First-principles data

ZrAl$_2$PbO$_6$ (I-42m, tetragonal) (10 GPa) was studied in DFT-PBEsol, where its calculated band gap equals 1.72 eV. ordered In$_{0.25}$Al$_{0.75}$Sb (Pmm2, orthorhombic) was studied in DFT-PBE, where its formation energy equals -0.15 eV per atom. Within DFT (LDA), Pb$_4$AsTe$_2$Br (P1, triclinic) (ordered P1 structure) (remark: doubtful: it includes the strain energy of another functional's geometry) is found to have an energy relative to the C2/m order of -1.158 meV/atom. Within DFT-PBEsol, InAlAsBi (Pmm2, orthorhombic) is found to have a volume of 29.7 Å³ per atom. Within SevenNet-l3i5 (machine-learned potential), GaScO$_3$ (R32, rhombohedral) is found to have an elastic constant C44 of 66.64 GPa. In the lab, Ga2AlN3 (alloy, P63mc) shows a band gap of 4.09 eV (film, photoluminescence peak). Ga2AlN3 (P3m1) was studied in HSEsol, where its calculated smallest direct gap equals 3.391 eV. GaInO$_3$ (R-3, rhombohedral) was studied in WC, where its hole mass (harmonic mean over directions) equals 1.734 m_e. Experimentally, unstrained ZnS (8H, P63mc) has a = 3.82, c = 24.96 Å. Experimentally, unstrained ZnS (phase not stated) has a density of 4.1 g/cm³ (Ag-activated, small amount). 8H-zinc sulfide (P6$_3$mc, hexagonal) (biaxially strained by -1.6% in the (0001) plane) was studied in DFT-r2SCAN, where its lattice constant a equals 3.748 Å, its lattice constant c equals 25.14 Å, its density equals 4.232 g/cm³, its mean distance to the nearest neighbour equals 2.313 Å, its shortest distance from Zn to its first shell of neighbours equals 2.313 Å and its longest distance from Zn to its first shell of neighbours equals 2.327 Å. Within MACE-MPA-0 (machine-learned potential), NiCo$_2$Ge$_2$Si (P3m1, trigonal) (remark: doubtful: it relaxed to a cell whose proportions differ from the given one's by over 8%) is found to have a volume of 12.4 Å³ per atom. Within SevenNet-l3i5 (machine-learned potential), LuScF$_6$ (P2/m, monoclinic) is found to have a volume of 13.2 Å³ per atom. Within DFT-PBEsol, SnSi$_5$ (Imm2, orthorhombic) is found to have a calculated smallest direct gap of 0.486 eV. CrZrN$_2$ (P-3m1, trigonal) was studied in MACE-MPA-0 (machine-learned potential) (remark: not the ground state), where its volume equals 10.8 Å³ per atom. HgCaOS (P6$_3$mc, hexagonal) (biaxially strained by +0.8% in the (0001) plane) was studied in DFT-r2SCAN, where its volume equals 20.0 Å³ per atom. Within DFT-PBE, ordered Ba$_{0.5}$Sr$_{0.5}$TiSe$_3$ (P4/mmm, tetragonal) is found to have a volume of 25.8 Å³ per atom. Within GLLB-SC, an atomically thin sheet of VReS4 (in-plane strain: +1%, biaxial) is found to have a hole mass (harmonic mean over directions) of 2.247 m_e. Pb$_2$MgTeO$_6$ (Fm-3m, cubic) was studied in DFT-r2SCAN, where its electron effective mass equals 0.49 electron masses. Na$_2$Sb$_2$O$_3$Se (Imm2, orthorhombic) was studied in MACE-MPA-0 (machine-learned potential), where its volume equals 20.2 Å³ per atom. Within DFT (LDA), MoPtSe$_3$Te (P3m1, trigonal) (remark: doubtful: it includes the strain energy of another functional's geometry) is found to have a formation energy of -0.20 eV per atom. NbTiPb$_2$O$_6$ (P4/mmm, tetragonal) (under uniaxial strain of -4.5% in the [110] direction) was studied in DFT-PBEsol, where its density of states within about 0.2 eV of the Fermi level equals 0.230 states/eV per atom and its uniaxial stress, positive in tension equals -9.032 GPa. Within DFT-PBEsol, HfSiC$_2$ (P3m1, trigonal) is found to have an electron effective mass of 0.33 electron masses. Within DFT-PBEsol, NiCoFe (Imm2, orthorhombic) is found to have a longest distance from Fe to its first shell of neighbours of 2.485 Å. Pb2ZrSnO6 (P4mm) (-3.6% uniaxial strain along [001]) was studied in GLLB-SC, where its calculated band gap equals 4.49 eV. Experiment gives Mg0.5Zn0.5O (alloy) a band gap of 4.5 eV (film). ordered Mg$_{0.5}$Zn$_{0.5}$O (P3m1, trigonal) (biaxially strained by +1% in the (0001) plane) was studied in PBE0@PBE, where its calculated band gap equals 4.19 eV. In experiments on SiO2 (C2/c), the volume is 17.22 Å³/atom (diffraction). SiO2 (C2/c) was studied in PBE+D3, where its volume equals 14.3 Å³ per atom. Within DFT-r2SCAN, Si$_5$C$_3$ (Pm, monoclinic) is found to have a volume of 11.7 Å³ per atom. ordered Co$_2$Sn$_{0.5}$Ge$_{0.5}$ (P-6m2, hexagonal) was studied in LAK, where its magnetic moment equals 0.91 μB per atom. InGaAsSb (R3m) (+1.2% biaxial strain in the (0001) plane) was studied in DFT-PBE, where its strain normal to the (0001) plane equals -0.648 %. Within DFT-PBE, Sn$_2$CuAu (Imm2, orthorhombic) is found to have a lattice constant a of 4.348 Å, a lattice constant b of 10.69 Å, a lattice constant c of 7.438 Å, a density of 9.563 g/cm³, a mean distance to the nearest neighbour of 2.690 Å and a shortest distance from Au to its first shell of neighbours of 2.672 Å. Within DFT-PBE, Ag$_3$LiO$_2$ (R-3m, rhombohedral) (remark: without LO-TO splitting) is found to have a highest zone-center phonon of 749 cm⁻¹. A two-dimensional crystal of ZrPbBr$_6$ was studied in DFT-r2SCAN, where its electron affinity equals 4.22 eV. Al4PAsSb2 (R3m) was studied in SevenNet-l3i5 (machine-learned potential), where its lowest optical phonon at the zone centre (negative if imaginary) equals 47.99 cm⁻¹. Zn$_5$HgS$_6$ (P3m1, trigonal) was studied in Stillinger-Weber (force field), where its volume equals 20.6 Å³ per atom.